Computed values

RuNiGe2 in P21 by DFT-PBE -> volume 13.8 Å³ per atom
LiGa2 in P6/mmm by DFT-PBEsol (remark: doubtful) -> volume 16.9 Å³ per atom
CdMg$_{3}$O$_{6}$Zn$_{2}$ in Cm, #8, uniaxial strain ε = +3% along [010] by DFT-PBEsol -> volume 12.6 Å³ per atom
Al$_{3}$CoCuNi in Cmcm, #63 by r2SCAN+rVV10 -> volume 12.1 Å³ per atom
Nb$_{2}$P$_{3}$Ta in C2/m, #12 by DFT (r2SCAN) -> volume 16.1 Å³ per atom
HfTiS4 in Cmmm by PET-OMAD-S (machine-learned potential) -> volume 20.5 Å³ per atom
Ge$_{2}$Se$_{3}$Sn$_{2}$Te in P4/mmm, #123 by DFT (r2SCAN) -> volume 26.0 Å³ per atom
CoCu in C2/m, #12 by DFT-PBE -> volume 11.4 Å³ per atom
Fe2Co3Pt3 in P-4m2, -0.8% biaxial strain in the (001) plane by CHGNet 0.3.0 (machine-learned potential) -> volume 13.0 Å³ per atom
As$_{3}$Ga$_{7}$N$_{3}$Sb in R3m, #160 by DFT (LDA) -> volume 17.9 Å³ per atom
WSi2 in P6/mmm by PET-OMAD-S (machine-learned potential) -> volume 13.7 Å³ per atom [experimental value: WSi2 (I4/mmm): volume = 13.48 Å³/atom (diffraction)]
Ge$_{4}$NiPd$_{3}$ in Pm, #6, under 5 GPa pressure by RPBE -> volume 15.7 Å³ per atom
CErInNb in P6$_{3}$mc, #186 by DFT (r2SCAN) -> volume 18.2 Å³ per atom
CNNb$_{2}$Ti$_{4}$ in P$\bar{3}$m1, #164 by DFT (r2SCAN) -> volume 14.1 Å³ per atom
δ-molybdenum mononitride in P6$_{3}$mc, #186, uniaxial strain ε = +2.4% along [0001] by DFT-PBEsol -> volume 9.9 Å³ per atom [experimental value: unstrained MoN (P63mc): volume = 10.01 Å³/atom (diffraction)]
PSnSr in P$\bar{6}$m2, #187 by PET-OMat-S (machine-learned potential) -> volume 28.7 Å³ per atom
Ag$_{6}$Se$_{5}$Te in P3m1, #156, uniaxial strain ε = -1.5% along [0001] by DFT-PBEsol -> volume 24.7 Å³ per atom
Ge2SbGaS5 in P3m1 by rev-vdW-DF2 -> volume 20.7 Å³ per atom
Ti3VO6 in R3 by MACE-MPA-0 (machine-learned potential) -> volume 10.7 Å³ per atom
O$_{6}$Pt$_{3}$Te in R3, #146 by DFT-PBEsol -> volume 13.0 Å³ per atom
ordered Hf$_{0.5}$Zr$_{0.5}$N in P4/mmm, #123, (001) biaxial strain, ε = +2% by SevenNet-l3i5 (machine-learned potential) -> volume 12.3 Å³ per atom
B3NPAs in P3m1 by DFT-PBE -> volume 10.6 Å³ per atom
CoTaW in P3m1, #156 by PET-OMat-S (machine-learned potential) -> volume 15.2 Å³ per atom
C$_{2}$Mo$_{3}$N$_{2}$Nb in P3m1, #156, (0001) biaxial strain, ε = +2.4% by DFT (r2SCAN) -> volume 10.8 Å³ per atom